## BaThI6 (P-31c)
r²SCAN+rVV10 results
net moment: 0.0 μB per atom

## KVTeO6 (Ima2)
r²SCAN+U results
net moment: 0.0 μB per atom

## ZrO$_{2}$ monovacancy (3-fold coordinated site, Δμ(O) = −4 eV)
VASP (PBEsol, Makov-Payne) results
remark: Fermi level 2 eV below the conduction edge
formation energy: -0.369 eV

## Ca$_{2}$(O$_{2}$)Cl$_{2}$ (#12)
r²SCAN+rVV10 results
volume: 20 Å³ per atom

## 20 µm, 2×10¹⁵ cm⁻³ doped 3C-BP drift region
PBE bands corrected to HSE06 with PBE electron-phonon scattering, in an energy-diffusion equation results
field at which electrons ionise 10⁴ times per cm: 0.963 MV/cm

## beryllium-doped AlSb with a dopant concentration of 10^19.9 cm⁻³, grown at 900 °C and anion share 0.7
HSE (33% exact exchange) defect energies in mass action results
log10 of the holes per cm³: 19.90
supersaturation: 0.145 eV

## LaRhGe (#59)
r²SCAN+rVV10 results
density: 8.03 g/cm³
energy above competing phases: 18 meV/atom
cohesive energy: 5.67 eV/atom
states at Fermi level: 0.56 per eV per atom

## Si, doped with 10^20 cm⁻³ Al, grown at 1200 °C
VASP (PBEsol with hybrid band edges) results
remark: in holes, at the solubility limit
log10 of the doping limit per cm³: 19.59

## MoS2 with 15% MoSe2, doped with 10^20.52 cm⁻³ Nb, grown at 1100 °C with anion share 0.8
VASP (PBEsol with hybrid band edges) results
log10 of the holes per cm³: 20.52
acceptor level: 0.173 eV
supersaturation: -0.00809 eV

## ZnBeTe$_{2}$ (#115)
r²SCAN+rVV10 results
energy of formation: -0.5 eV per atom

## CsBaAs (F-43m)
r²SCAN+rVV10 results
bulk modulus: 21 GPa
shear modulus: 5 GPa
Young's modulus: 14 GPa

## ClV⁺ center in 3C-SiC with a back C atom under (−2, −1.6, 0)% strain
r²SCAN energies of spin-polarised determinants results
zero-spin state above the triplet: 0.071 eV

## CdSb$_{2}$O$_{6}$ (#162)
DFT (r2SCAN) results
density: 6.49 g/cm³
energy above competing phases: -47 meV/atom
cohesive energy: 4.12 eV/atom

## perovskite-type NdRh3B
DFT (r2SCAN) results
remark: 4f moments left out; the magnetic order is undecided
net moment: 0.1 μB per atom
measured: saturation moment per atom = 0.46 μB (polycrystal, magnetization at 2 K in 120 kOe)

## HfO2: the (−111) surface of monoclinic HfO2 with 1 C, 2 F and 3 H added, structure 5a018b
Our DFT code (PBEsol) results
energy from the start: -6.09 eV

## Fe$_{3}$AsP$_{2}$(100) surface (#14)
PET-MAD results
adsorption energy of whole H2 by a learned potential, which relaxed the structures: -0.14 eV